Calculated properties

When ScAg₅ (No. 12) (under biaxial strain of +2% in the (010) plane, other dimensions fixed) is calculated with HSEsol, the electronic density of states near the Fermi level (within about 0.2 eV) is 0.388 states/eV per atom, the E_strain is 8.252 meV atom⁻¹ and the mean biaxial stress (tension positive) is 3.626 GPa.
We ran WC on Zr₄GaCdC₂ (No. 187) and found that its electronic density of states near the Fermi level (within about 0.2 eV) is 0.573 states/eV per atom.
When LiTiPt₂ (No. 123) is calculated with WC, the electronic density of states near the Fermi level (within about 0.2 eV) is 0.555 states/eV per atom and the average band velocity magnitude at E_F is 4.185 10⁵ m/s.
When Hf₂Ge (No. 140) is calculated with DFT-r2SCAN, the electronic density of states near the Fermi level (within about 0.2 eV) is 0.367 states/eV per atom.
We ran DFT-HSE06 on Zr₈Rh (No. 139) (lattice parameters set to Nb₈Rh values) and found that its electronic density of states near the Fermi level (within about 0.2 eV) is 0.959 states/eV per atom.
When Al₅N₃PAs (No. 160) (under 10 GPa pressure) is calculated with DFT-HSE06, the electronic density of states near the Fermi level (within about 0.2 eV) is 0.100 states/eV per atom.
When FePdNi (P-6m2) is calculated with HISS, the electronic density of states near the Fermi level (within about 0.2 eV) is 0.202 states/eV per atom, the spin polarization near E_F is 5.19 %, the maximum local spin moment is 3.404 Bohr magnetons and the relative energy vs. the C2/m polymorph is 140.8 meV atom⁻¹.
We ran DFT-r2SCAN on Hf2Nb2WC5 (R3m) (+0.8% biaxial strain in the (0001) plane) and found that its electronic density of states near the Fermi level (within about 0.2 eV) is 0.258 states/eV per atom, its E_strain is 2.812 meV atom⁻¹ and its mean biaxial stress (tension positive) is 4.773 GPa.
We ran N12 on ScAlSi₂ (No. 164) and found that its electronic density of states near the Fermi level (within about 0.2 eV) is 0.253 states/eV per atom.
When Ti₃W₃C₄ (No. 156) is calculated with HSE03, the electronic density of states near the Fermi level (within about 0.2 eV) is 0.535 states/eV per atom.
We ran DFT-r2SCAN on LaPt₄CuGa₂ (No. 12) and found that its electronic density of states near the Fermi level (within about 0.2 eV) is 0.391 states/eV per atom.
We ran optB88-vdW on PdIn₅ (No. 123) (+0.75% [110] uniaxial strain) and found that its electronic density of states near the Fermi level (within about 0.2 eV) is 0.377 states/eV per atom.
When Ta2MoOs (Fm-3m) (+4.5% biaxial strain in the (111) plane, other dimensions held) is calculated with AM05, the electronic density of states near the Fermi level (within about 0.2 eV) is 0.270 states/eV per atom and the average band velocity magnitude at E_F is 4.454 10⁵ m/s.
We ran DFT-PBEsol on HfFeGe (P63/mmc) and found that its electronic density of states near the Fermi level (within about 0.2 eV) is 0.833 states/eV per atom, its spin polarization near E_F is -1.73 % and its maximum local spin moment is 0.153 Bohr magnetons.
We ran DFT-PBEsol on BaCrS2 (P4/nmm) (-1.5% biaxial strain in the (001) plane) and found that its electronic density of states near the Fermi level (within about 0.2 eV) is 0.169 states/eV per atom, its spin polarization near E_F is 35.53 %, its maximum local spin moment is 3.310 Bohr magnetons, its magneto-crystalline anisotropy energy per atom (positive values indicate an easy axis) is 0.064 meV atom⁻¹, its magnetocrystalline anisotropy energy density (positive for an easy axis) is 0.459 MJ/m³ and its m_L (most magnetic element) is -0.021 Bohr magnetons.
When PbSi₇C₂ (No. 44) is calculated with rMS-RPBEl, the electronic density of states near the Fermi level (within about 0.2 eV) is 0.211 states/eV per atom.
When Ru6PtPd (Fm-3m) is calculated with DFT-HSE06, the electronic density of states near the Fermi level (within about 0.2 eV) is 0.772 states/eV per atom.
We ran DFT-PBEsol on VSn₂ (No. 140) and found that its electronic density of states near the Fermi level (within about 0.2 eV) is 0.746 states/eV per atom and its relative energy vs. the P6422 polymorph is -174.5 meV atom⁻¹.
We ran DFT (LDA) on Pd5SnTe2 (I4/mmm) (+2% biaxial strain in the (001) plane) and found that its electronic density of states near the Fermi level (within about 0.2 eV) is 0.474 states/eV per atom.
We ran DFT-PBEsol on calcium titanium sulfide (No. 221) and found that its electronic density of states near the Fermi level (within about 0.2 eV) is 0.305 states/eV per atom, its G_Hill is 29.82 GPa, its Hill-averaged Young's modulus is 79.90 GPa, its stiffness matrix element C11 is 135.6 GPa, its stiffness matrix element C12 is 56.77 GPa and its stiffness matrix element C44 is 24.72 GPa.
We ran DFT (LDA) on CoCu2AuIn2 (P-4m2) and found that its electronic density of states near the Fermi level (within about 0.2 eV) is 0.495 states/eV per atom.
We ran DFT-r2SCAN on Ag₂CuSiSTe₃ (No. 8) and found that its electronic density of states near the Fermi level (within about 0.2 eV) is 0.413 states/eV per atom.
When In₃AlN₂As₂ (No. 6) (lattice parameters set to Ga₃AlN₂As₂ values) is calculated with DFT (LDA), the electronic density of states near the Fermi level (within about 0.2 eV) is 0.180 states/eV per atom.
When Pb₂H₃Br (No. 164) is calculated with v2-sregTM, the electronic density of states near the Fermi level (within about 0.2 eV) is 0.016 states/eV per atom.
When dimanganese boride (No. 140) (+3% [100] uniaxial strain, lateral dimensions fixed) is calculated with WC, the electronic density of states near the Fermi level (within about 0.2 eV) is 0.834 states/eV per atom.
When Ni₂Ag₂In₅Bi (No. 156) (under biaxial strain of -3% in the (0001) plane) is calculated with BEEF-vdW (remark: doubtful), the electronic density of states near the Fermi level (within about 0.2 eV) is 0.462 states/eV per atom.
We ran DFT-HSE06 on NiCu₆Ge (No. 187) and found that its electronic density of states near the Fermi level (within about 0.2 eV) is 0.236 states/eV per atom.
We ran DFT-r2SCAN on Ta2Se5 (Cmmm) and found that its electronic density of states near the Fermi level (within about 0.2 eV) is 0.569 states/eV per atom.
When Zr₆RuGa₂ (No. 189) is calculated with HSEsol, the electronic density of states near the Fermi level (within about 0.2 eV) is 0.762 states/eV per atom, the G_Hill is 58.96 GPa, the Hill-averaged Young's modulus is 152.5 GPa, the stiffness matrix element C11 is 202.5 GPa, the stiffness matrix element C12 is 93.73 GPa and the stiffness matrix element C13 is 80.33 GPa.
We ran DFT-PBEsol on Sr₂RuFeO₆ (No. 12) and found that its electronic density of states near the Fermi level (within about 0.2 eV) is 0.482 states/eV per atom, its spin polarization near E_F is 27.46 % and its maximum local spin moment is 2.792 Bohr magnetons.
When CsLaGe₂O₆ (No. 123) (lattice parameters set to CsLaSn₂O₆ values) is calculated with rSCAN, the electronic density of states near the Fermi level (within about 0.2 eV) is 0.207 states/eV per atom.
When AlB2-type CrB2 (P6/mmm) is calculated with DFT-r2SCAN, the electronic density of states near the Fermi level (within about 0.2 eV) is 0.393 states/eV per atom, the average band velocity magnitude at E_F is 3.272 10⁵ m/s, the spin polarization near E_F is 68.57 %, the G_Hill is 196.4 GPa, the Hill-averaged Young's modulus is 466.6 GPa and the stiffness matrix element C11 is 607.9 GPa. Experiment gives it a shear modulus of 175 GPa (single crystal, 300 K, rectangular parallelepiped resonance), a Young's modulus of 540 GPa and a C11 of 583.7 GPa (single crystal, 300 K, rectangular parallelepiped resonance).